Computed values

1. Ta3CuAl2 [P2/m]: PBEsol electron-phonon resistivity at 300 K 24 uOhm cm
2. InZnAgTi [P4mm, #99]: r2SCAN electron-phonon resistivity at 300 K 22 uOhm cm
3. Cu₃Pt₂Ba [P6/mmm, #191]: r2SCAN electron-phonon resistivity at 300 K 15 uOhm cm
4. AlB2-type scandium diboride: r2SCAN electron-phonon resistivity at 300 K 9 uOhm cm; vs lab value: resistivity 15 μΩ cm (295 K)
5. CdPt₂Ca₂ [Immm, #71]: PBEsol electron-phonon resistivity at 300 K 11 uOhm cm
6. Ag₂SrSi₂ [I4/mmm, #139]: r2SCAN electron-phonon resistivity at 300 K 10 uOhm cm
7. GaSr₅ [P4/mmm, #123]: r2SCAN electron-phonon resistivity at 300 K 37 uOhm cm
8. ordered Hf₀.₅Zr₀.₅W₂ [F-43m, #216]: PBEsol electron-phonon resistivity at 300 K 11 uOhm cm
9. MoWGeSi₃ [Amm2, #38]: PBEsol electron-phonon resistivity at 300 K 15 uOhm cm
10. MoVP₂ [Pmc2₁, #26]: r2SCAN electron-phonon resistivity at 300 K 72 uOhm cm
11. WTiC [I4₁md, #109]: PBEsol electron-phonon resistivity at 300 K 34 uOhm cm
12. VZrB₄ [P6/mmm, #191]: PBEsol electron-phonon resistivity at 300 K 8 uOhm cm
13. AlGaNAs [R3m, #160], [0001], [11-20] shear strain component = +1.2%: PBEsol electron-phonon resistivity at 300 K 49 uOhm cm
14. InWTiC [P6₃mc, #186]: r2SCAN electron-phonon resistivity at 300 K 26 uOhm cm
15. CuSn [Cmcm, #63]: PBEsol electron-phonon resistivity at 300 K 7 uOhm cm
16. MoWTi₆C₄ [R3m, #160]: r2SCAN electron-phonon resistivity at 300 K 51 uOhm cm
17. Zn₂AgMg [I4/mmm, #139]: PBEsol electron-phonon resistivity at 300 K 7 uOhm cm
18. NiZnNbMg [F-43m, #216]: PBEsol electron-phonon resistivity at 300 K 51 uOhm cm
19. VW₄C₅ [P-6m2, #187]: r2SCAN electron-phonon resistivity at 300 K 37 uOhm cm
20. Be5Cu [F-43m]: PBEsol electron-phonon resistivity at 300 K 8 uOhm cm
21. B27 titanium monosilicide, +1% equibiaxial strain in (001): r2SCAN electron-phonon resistivity at 300 K 22 uOhm cm; vs lab value: unstrained TiSi (orthorhombic, Pnma): resistivity 63 μΩ cm
22. SnZrYC [P-6m2, #187]: PBEsol electron-phonon resistivity at 300 K 21 uOhm cm
23. W₃Ta [Cmcm, #63]: r2SCAN electron-phonon resistivity at 300 K 4 uOhm cm
24. ordered Ti₃In₀.₅Ga₀.₅ [P-6m2, #187]: PBEsol (remark: doubtful) electron-phonon resistivity at 300 K 67 uOhm cm
25. ZrNiSi2 [P4/nmm]: r2SCAN electron-phonon resistivity at 300 K 26 uOhm cm
26. Pt₆MoMg [P4/mmm, #123]: PBEsol electron-phonon resistivity at 300 K 26 uOhm cm
27. InMg₅ [R32, #155]: r2SCAN electron-phonon resistivity at 300 K 9 uOhm cm
28. NiPt₂W [I-4m2, #119]: PBEsol electron-phonon resistivity at 300 K 17 uOhm cm
29. WV [Amm2, #38]: PBEsol electron-phonon resistivity at 300 K 10 uOhm cm
30. delafossite PdCoO2 [R-3m]: r2SCAN electron-phonon resistivity at 300 K 5 uOhm cm; vs lab value: resistivity 3.1 μΩ cm (delafossite 3R, in the basal plane, 295 K, four-wire transport on focused-ion-beam-patterned crystal)
31. CuAgO₂ [Pmna, #53]: PBEsol electron-phonon resistivity at 300 K 72 uOhm cm
32. ZnScSe2 [P4/mmm], on the lattice of MgScSe2: r2SCAN electron-phonon resistivity at 300 K 28 uOhm cm